DFT results

Calculations on GaTi$_{2}$N (P6$_{3}$/mmc) (uniaxial strain ∥ [0001]: +0.75%) with r²SCAN yield a lattice constant a of 2.991 Å, a c of 13.35 Å, a density of 5.761 g/cm3, an average nearest-neighbour interatomic distance of 2.255 Å, a minimum first-shell distance around N of 2.081 Å and a largest N–ligand distance in the first coordination shell of 2.081 Å. Experiment gives unstrained GaTi2N (hexagonal, P63/mmc) a = 3.004 Å and a density of 5.75 g/cm³ (calculated from lattice parameters).
Calculations on MoPt2-type Ni$_{2}$V ((001) biaxial strain, ε = +3.6%) with HSE yield a calculated E$_{g}$ of 0.00 eV.
With PET-OMat-S (machine-learned potential), we obtain for Zn$_{4}$Cu$_{3}$Ag (P4/mmm) a modulus of rigidity (Hill average) of 27.35 GPa, a polycrystalline Young's modulus (Hill) of 75.47 GPa, an elastic stiffness constant C$_{11}$ of 142.0 GPa, an elastic stiffness constant C$_{12}$ of 67.84 GPa, an elastic stiffness constant C$_{13}$ of 102.5 GPa and an elastic stiffness constant C$_{33}$ of 110.2 GPa.
With r²SCAN, we obtain for HfCs$_{2}$F$_{4}$Br$_{2}$ (C2/m) ((001) biaxial strain, ε = +1%) a largest F–ligand distance in the first coordination shell of 1.973 Å and a lattice strain Δd/d$_{0}$ of the (001) planes of -0.800 %.
Calculations on zinc metasilicate (R32) ((0001) biaxial strain, ε = -0.5%) with PBEsol+D3 yield a conduction-band effective mass of 0.32 m₀.
With HSE, we obtain for Ga$_{4}$NP$_{2}$As (P3m1) (P3m1-type order, 40% pairs of dissimilar atoms) a calculated E$_{g}$ of 0.00 eV.
Calculations on FeAl (Pm-3m) with MS0 (remark: doubtful: the cells may be in different spin or electronic states, so their differences needn't come from the stated change) yield a cell volume per atom of 11.5 A^3/atom. Experimentally, FeAl (Pm-3m) has a volume of 12.32 Å³/atom (diffraction).
Calculations on Co$_{8}$W (I4/mmm) with WC yield a total magnetic moment per atom of 1.03 μB/atom.
With GGA-PBEsol, we obtain for YbLiSe$_{2}$ (R-3m) a density of 6.531 g/cm3, an average nearest-neighbour interatomic distance of 2.777 Å, a lattice constant a of 3.947 Å, a c of 19.11 Å and an average distance from the Se site to its 6 nearest neighbors of 2.780 Å.
With r2SCANh, we obtain for Mg$_{4}$CdSeTe$_{4}$ (Imm2) a calculated minimum direct energy gap of 2.858 eV.
Calculations on RhAgTl$_{2}$Cl$_{6}$ (Fm-3m) with HSE yield a density of 5.412 g/cm3, an average nearest-neighbour interatomic distance of 2.623 Å, a lattice constant a of 10.07 Å and an average distance from the Tl site to its 12 nearest neighbors of 3.565 Å.
With GGA-PBEsol, we obtain for InMn$_{2}$ (Cmcm) (remark: not the ground state) a formation energy of 0.35 eV per atom.